HfTeH2 (R3m) | LDA | arithmetic mean of the Voigt and Reuss shear moduli 68.79 GPa | Young's modulus (Voigt–Reuss–Hill average) 170.2 GPa | single-crystal elastic constant C11 229.8 GPa | single-crystal elastic constant C12 61.21 GPa | single-crystal elastic constant C13 39.35 GPa | single-crystal elastic constant C33 233.1 GPa
GdNbO4 (I41/amd), on the lattice of GdVO4 | HSE06 | computed band gap 5.80 eV [expt.: GdNbO4 (C2/c): optical gap = 4.93 eV (from a fit that allows for excitons, at an unstated temperature, by diffuse reflectance, on a powder)]
TaNb3Co4Ge4 (P-43m) | LDA | transverse wave speed c_T in a polycrystalline solid 3.455 km/s | Θ_D (elastic) 468.5 K
AlSBr (Pmn2_1) | rVV10 | softest optical mode frequency at q = 0 (negative if unstable) 47.03 1/cm
LaAuGa6 (P4/mmm), under 10 GPa | HSE12s | N(E) within ~0.2 eV of E_F 0.179 states/eV per atom
PtNiGeSi (Pmm2) | HSEsol | cell volume per atom 13.4 A^3/atom
Al3BP3As (Pmm2), -0.75% biaxial strain in the (001) plane | r2SCAN | distance from arsenic to the furthest atom in its first coordination sphere 2.394 Å | ε_zz (z normal to the (001) plane) 0.586 %
VPt (P4/mmm), biaxially strained by +1% in the (001) plane | HSE12s+SOC (remark: without LO-TO splitting) | highest-frequency Γ mode without LO–TO splitting 248 1/cm
AlP (P42/mnm), +1.5% biaxial strain in the (100) plane | HSE06 | computed min. direct gap 2.341 eV [expt.: unstrained AlP (F-43m): smallest direct gap = 3.55 eV (300 K)]
BrCl (Cmcm), +0.5% biaxial strain in the (100) plane | HSE06+D3 | computed band gap 3.19 eV
Na2ThSb2 (P-3m1) | HISS+SOC | cell volume per atom 31.6 A^3/atom
Gd3GaO6 (R3) | MACE-MPA-0 (machine-learned potential) | transverse wave speed c_T in a polycrystalline solid 2.488 km/s | Θ_D (elastic) 345.4 K
CsTlLi2Sn2S4 (Cm) | HSE06 (remark: doubtful: it relaxed to a cell whose proportions differ from the given one's by over 8%) | ΔH_f -0.86 eV per atom
ScGa2N3 (Immm), fixed ScIn2N3 cell | HSE06 | computed min. direct gap 1.314 eV
1T-HfSe2, under uniaxial strain of -1% in the [11-20] direction | r2SCAN+D3(BJ) | energy relative to the unstrained structure 1.011 meV/atom | σ_uniaxial (tensile > 0) -1.242 GPa
Mn2AlPd9 (P-3m1) | r2SCAN | cell volume per atom 14.7 A^3/atom
Hf3S4Se2 (P31m) | rVV10 | single-crystal elastic constant C33 41.67 GPa | single-crystal elastic constant C44 10.12 GPa | Poisson's ratio ν_H in the Hill approximation 0.235
BeCl2 (I-42d) | PBEsol | softest optical mode frequency at q = 0 (negative if unstable) 100.6 1/cm | Tr(κ_L)/3 at 300 K 3.776 W/(m·K) | κ_L perpendicular to c at 300 K 3.371 W/(m·K) | κ_ph ∥ c at 300 K 4.585 W/(m·K) | lattice thermal conductivity (κ_xx + κ_yy + κ_zz)/3 at 300 K with one isotope per element 3.862 W/(m·K)
HfZrO4 (Pmn21), +1.5% uniaxial strain along [100] | r2SCAN | energy relative to the unstrained structure 1.860 meV/atom | σ_uniaxial (tensile > 0) 3.930 GPa
Ni4Ag4Ge (I4/mmm) | HISS (remark: doubtful: it relaxed to a cell whose proportions differ from the given one's by over 8%) | total magnetic moment per atom 0.44 μB/atom
MgBiSbF12 (P1), biaxially strained by -1.5% in the (001) plane | HSE06+D3(BJ) | softest optical mode frequency at q = 0 (negative if unstable) 69.28 1/cm
ZrNbSn (I4/mmm), biaxially strained by +1% in the (110) plane | HSE06 | N(E) within ~0.2 eV of E_F 0.429 states/eV per atom | energy relative to the unstrained structure 4.363 meV/atom | average in-plane normal stress (+ tensile, − compressive) 3.247 GPa
Li2ZnSi (F-43m) | PBEsol (remark: without LO-TO splitting) | highest-frequency Γ mode without LO–TO splitting 407 1/cm
Ni3C (R-3c), -1% biaxial strain in the (10-10) plane | r2SCAN (remark: without LO-TO splitting) | highest-frequency Γ mode without LO–TO splitting 698 1/cm